Simulation summary

Q: What does DFT-PBEsol give for Al₄P₂AsSb in Pmm2, #25 (-1% uniaxial strain along [010])?
A: The longest Al–neighbour distance in the first coordination sphere is 2.611 Å and the mean lateral strain ε_lat is 0.264 %.

Q: What does MACE-MPA-0 (machine-learned potential) give for PtCd₂ in Fm3̄m, #225?
A: The longitudinal wave speed c_L in a polycrystal is 3.028 km s⁻¹, the aggregate shear-wave velocity V_S is 1.168 km s⁻¹ and the elastic-constant Debye temperature T_D is 140.1 K.

Q: What does DFT-PBE give for BaNiS₂ in P4/nmm, #129 (+2% uniaxial strain along [001], other dimensions held)?
A: The mean NN distance is 2.541 Å, the shortest Ni–X distance (X in the first shell) is 2.337 Å and the longest Ni–neighbour distance in the first coordination sphere is 2.342 Å.

Task: estimate the DFT-PBEsol result for Sn₂P in I4₁/amd, #141 (+1.5% biaxial strain in the (001) plane).
Answer: average volume per atom 23 A^3/atom

Task: estimate the DFT-PBE result for Nb₃Ga₂ in P4/mbm, #127.
Answer: unit-cell parameter a 6.937 Å, cell parameter along the c axis 3.519 Å, mass density 8.201 g/cm3 and mean NN distance 2.587 Å
Measurements on it find a = 6.922, c = 3.5 Å (diffraction).

Task: estimate the PET-MAD-S 1.6 (machine-learned potential) result for CdZn₂S₃ in P3m1, #156 (+2.4% biaxial strain in the (0001) plane).
Answer: average volume per atom 22 A^3/atom

Task: estimate the DFT (LDA) result for W4S3Se4Te in P3m1 (remark: doubtful: it includes the strain energy of another functional's geometry).
Answer: formation energy -0.7 eV atom⁻¹

Q: What does MACE-MPA-0 (machine-learned potential) give for Ba₂MnNiO₆ in P4/mmm, #123?
A: The average volume per atom is 13 A^3/atom.

Task: estimate the DFT-PBEsol result for GaSe in I4/mcm (+1.2% uniaxial strain along [110]).
Answer: strain energy E_s 0.356 meV atom⁻¹ and uniaxial tensile stress (negative in compression) 0.577 GPa

Q: What does PET-OMAD-S (machine-learned potential) give for GaY₂BN₄ in P3m1, #156 (remark: without LO-TO splitting)?
A: The highest phonon wavenumber at q = 0 (without LO–TO splitting) is 1146 cm⁻¹.

Q: What does DFT-PBEsol give for MgHgZn3S5 in R3m?
A: The mass density is 4.585 g/cm3, the mean NN distance is 2.354 Å, the unit-cell parameter a is 3.892 Å, the cell parameter along the c axis is 48.16 Å and the mean bond length between the Mg site and its 4 nearest neighbours is 2.417 Å.

Q: What does optB86b-vdW give for V3O4 in Fd-3m (remark: not the ground state)?
A: The N(E) within ~0.4 eV of E_F is 0.804 states/eV per atom, the spin polarisation near the Fermi level is 25.33 % and the largest local spin magnetic moment μ_spin is 1.688 μ_B.

Task: estimate the DFT (LDA) result for a sheet of WMoS4 (+3% uniaxial strain in its plane, at right angles to a shortest lattice vector, other dimensions held).
Answer: electron affinity χ 4.5 eV

Task: estimate the DFT (r2SCAN) result for Cu₃PTe₄ in I4̄2m, #121 (-2% biaxial strain in the (100) plane).
Answer: N(E) within ~0.2 eV of E_F 0.139 states/eV per atom, strain energy E_s 5.022 meV atom⁻¹ and average in-plane stress (tensile positive) -1.566 GPa

Q: What does DFT-PBEsol give for Zn₂SSe in P3m1, #156 (at 2 GPa)?
A: The average volume per atom is 20 A^3/atom.

Q: What does DFT-PBEsol give for InGaN₂ in P3m1, #156 (+1% biaxial strain in the (0001) plane)?
A: The lowest zone-center optical phonon frequency (negative if imaginary) is 106.3 cm⁻¹.

Task: estimate the GFN1-xTB (tight binding) result for SnSi₅C₆ in Cm, #8 (-2% biaxial strain in the (001) plane).
Answer: calculated electronic band gap 1.8 eV

Task: estimate the PET-OMat-S+D3(BJ) (machine-learned potential) result for GeSSe in P6₃mc, #186.
Answer: formation energy -0.2 eV atom⁻¹

Q: What does DFT (LDA) give for InAl₄GaN₆ in P3m1, #156 (+3% biaxial strain in the (10-10) plane)?
A: The average volume per atom is 12 A^3/atom.

Q: What does HSE06@PBE give for a sheet of Cd2AsI?
A: The calculated minimum direct band gap is 0.933 eV.

Task: estimate the DFT (r2SCAN) result for InGa₅Sc₂N₈ in P4̄2m, #111.
Answer: electron band mass 0.24 m_e

Q: What does DFT-PBEsol give for Li6S2HI in C2 (+1.5% biaxial strain in the (001) plane)?
A: The hole eff. mass (directional harmonic avg.) is 1.143 m_e, the strain energy E_s is 1.113 meV atom⁻¹ and the average in-plane stress (tensile positive) is 0.736 GPa.

Q: What does DFT-PBE give for PbAl₂CGe in P3m1, #156?
A: The mass density is 5.955 g/cm3 and the unit-cell parameter a is 3.416 Å.

Task: estimate the DFT-PBE result for CdZn₃SeTe₃ in P3m1, #156.
Answer: formation energy -0.5 eV atom⁻¹